L12 Ni3Fe by LDA => density of electronic states g(E) within roughly 0.2 eV on either side of the Fermi level 0.764 states/eV per atom, electron spin polarization in an energy window around E_F -58.71 %, largest on-site spin moment 2.794 μ_B; vs measured: ordered moment = 2.99 μB (Cu3Au type, for Fe, ordered state)
ordered Ga0.25Al0.75N (Pm, No. 6), uniaxially strained by -1% along [100] by PET-MAD-S 1.6 (machine-learned potential) => atomic volume 10.6 Å3/atom
SrHfCl2 (P-3m1) by PET-MAD-S 1.6 (machine-learned potential) => bulk modulus B 45 GPa
Sc2YAl2N5 (C2/m, No. 12) by GGA-PBE => E_f -1.45 eV per atom
WNi2Cu (Fm-3m, No. 225) by GGA-PBEsol => atomic volume 11.9 Å3/atom
AgAlO2 (P63/mmc), +1.5% biaxial strain in the (0001) plane by SevenNet-l3i5+D3(BJ) (machine-learned potential) => E(ε) − E(0) 5.453 meV atom⁻¹, direction-averaged in-plane stress σ_ip (positive for tension) 5.075 GPa
MnFe2Sn (P4/mmm, No. 123) by SevenNet-l3i5 (machine-learned potential) (remark: doubtful: it relaxed to a cell whose proportions differ from the given one's by over 8%) => E_f 0.07 eV per atom
h-boron nitride, under biaxial strain of -1% in the (0001) plane by rev-vdW-DF2 (remark: doubtful) => hole effective mass (harmonic mean over directions) 1.134 m0
ordered Si0.125Ge0.875 (P-43m, No. 215), under biaxial strain of +1.6% in the (111) plane by Tersoff (force field) => atomic volume 22.9 Å3/atom
CuSbPCl (P3m1) by PBE+D3(BJ) (remark: doubtful) => electron effective mass m* 0.45 m0
monoclinic zirconium dioxide (P21/c, No. 14), under biaxial strain of -2.25% in the (010) plane, other dimensions fixed by LDA => hole effective mass (harmonic mean over directions) 1.512 m0, E(ε) − E(0) 13.34 meV atom⁻¹, direction-averaged in-plane stress σ_ip (positive for tension) -8.331 GPa
tin monoselenide (SnSe), sheet by LDA => electron effective mass m* 0.08 m0
Ga3AlN4 (Pm) by HSE03 => computed bandgap 3.51 eV; vs measured: Al0.25Ga0.75N (alloy, amorphous): optical gap = 4.1 eV (film, from transmission cutoff near 300 nm, UV-visible transmission)
NbTiN (Pmn21, No. 31) by PET-OMAD-S (machine-learned potential) (remark: without LO-TO splitting) => highest-frequency Γ mode without LO–TO splitting 575 cm-1
Bi2STe2 (R3m, No. 160), at p = 3 GPa by LDA => atomic volume 28.3 Å3/atom; vs measured: Bi2STe2 (R-3m) at ambient pressure: volume = 32.48 Å³/atom (diffraction)
RuWO5 (I4mm), on the lattice of SnWO5 by GGA-PBEsol => density of electronic states g(E) within roughly 0.2 eV on either side of the Fermi level 0.355 states/eV per atom, electron spin polarization in an energy window around E_F -37.91 %
Fe7PtPd6 (P4/mmm, No. 123), under biaxial strain of +1.5% in the (001) plane by GGA-PBEsol => atomic volume 13.4 Å3/atom
Mg3SeTe2 (Imm2, No. 44), uniaxially strained by -1.5% along [100] by LDA => E(ε) − E(0) 0.947 meV atom⁻¹, axial stress under uniaxial loading (tensile positive) -0.642 GPa
MgCd2Zn2O5 (C2/m) by GGA-PBE => theoretical density 6.605 g/cm³, ⟨d_NN⟩ 2.153 Å, a-axis length 10.00 Å, b-axis lattice constant 4.552 Å, c 7.114 Å, angle β between the conventional lattice vectors a and c 134.4 °
Ge7Si3 (R3m), -0.8% biaxial strain in the (10-10) plane by GFN1-xTB (tight binding) (remark: doubtful: the gap is so narrow that the bands may be inverted) => hole effective mass (harmonic mean over directions) 0.103 m0
rhombohedral antimony, under biaxial strain of +1.5% in the (0001) plane by WC (remark: doubtful) => density of electronic states g(E) within roughly 0.2 eV on either side of the Fermi level 0.074 states/eV per atom
γ-TiCu (P4/nmm, No. 129) by PET-OMAD-S (machine-learned potential) (remark: without LO-TO splitting) => highest-frequency Γ mode without LO–TO splitting 304 cm-1
GaLu3O6 (R3) by LDA => E_f -3.39 eV per atom
MoSbBr (P-6m2, No. 187) by rev-vdW-DF2 => density of electronic states g(E) within roughly 0.2 eV on either side of the Fermi level 1.080 states/eV per atom
ScInGe2Al2O8 (Pm), at 3 GPa by GGA-PBE => atomic volume 11.8 Å3/atom
HfTaO4 (R-3m, No. 166) by MACE-MPA-0 (machine-learned potential) => wavenumber of the lowest-lying optical phonon at the Brillouin zone centre (negative if imaginary) 77.06 cm-1
HfNbTi2O8 (Cmmm, No. 65) by SevenNet-l3i5 (machine-learned potential) => atomic volume 11.6 Å3/atom
ZrGa2-type TiAl2, under biaxial strain of +1.5% in the (001) plane by r²SCAN => density of electronic states g(E) within roughly 0.2 eV on either side of the Fermi level 0.421 states/eV per atom
ordered Hf0.2Ti0.8N (I4/m, No. 87) by vdW-DF-cx => computed bandgap 0.00 eV
Pb2SnTiO6 (P21/c, No. 14), under biaxial strain of +1.5% in the (001) plane by GGA-PBEsol => a-axis length 8.164 Å, b-axis lattice constant 5.716 Å, c 5.542 Å, theoretical density 8.693 g/cm³, ⟨d_NN⟩ 2.117 Å, shortest center-to-vertex distance in the Pb coordination polyhedron 2.557 Å
SnPtSe4, sheet, ε_yy = +2.4%, other strain components zero, y in-plane and ⊥ shortest lattice vector by PET-OMAD-S+D3(BJ) (machine-learned potential) => wavenumber of the lowest-lying optical phonon at the Brillouin zone centre (negative if imaginary) 73.94 cm-1
NbW2MoSe8 (Pmm2) by GFN1-xTB (tight binding) => atomic volume 18.7 Å3/atom